DFT results

Ag8Cu7Al [P3m1], +0.75% uniaxial strain along [11-20] by EAM (force field) => volume 15 Å³ per atom
Cu$_6$AlGe [Pmm2], +1% biaxial strain in the (100) plane by r2SCAN meta-GGA => volume 12 Å³ per atom
Ag$_3$CuIn$_8$ [C222] by DFT (PBE) => volume 23 Å³ per atom
MgNd$_2$Cu$_2$ [P4/mbm], -1.6% biaxial strain in the (001) plane by DFT (PBEsol) => volume 22 Å³ per atom; vs observed: unstrained MgNd2Cu2 (P4/mbm): volume 23.26 Å³/atom (diffraction)
alpha-Mg, at 4 GPa by SCAN => volume 21 Å³ per atom; vs observed: Mg (P63/mmc) at ambient pressure: volume 23.24 Å³/atom (diffraction)
Al$_2$B$_3$N$_4$P [Cm], at 4.5 GPa by DFT-LDA => volume 10 Å³ per atom
Ge$_6$STe$_5$ [P1], +1.5% biaxial strain in the (001) plane by DFT (PBEsol) => volume 26 Å³ per atom
ordered Mg$_{0.25}$Zn$_{0.5}$Hg$_{0.25}$Se [Pmm2], +0.5% biaxial strain in the (001) plane by MACE-MPA-0 (machine-learned potential) => volume 26 Å³ per atom